B4 MgSe (11-20) surface, 4.2 Å film | r2SCAN | electron affinity: 3.01 eV
wurtzite GaN in P63mc, (10-10) surface, 11.0 Å film | vdW-DF-cx | electron affinity: 4.18 eV [measured: electron affinity = 4.06 eV ((10-10) face, scanning tunnelling spectroscopy in vacuum)]
rutile GeO₂ (1 0 0) surface in P4₂/mnm, 20.1 Å film | PBE | electron affinity: 6.67 eV
rhombohedral BiSbSTe₂ in R3m, 2D sheet, 3 layers | PBE+D3(BJ) (remark: doubtful) | electron affinity: 4.04 eV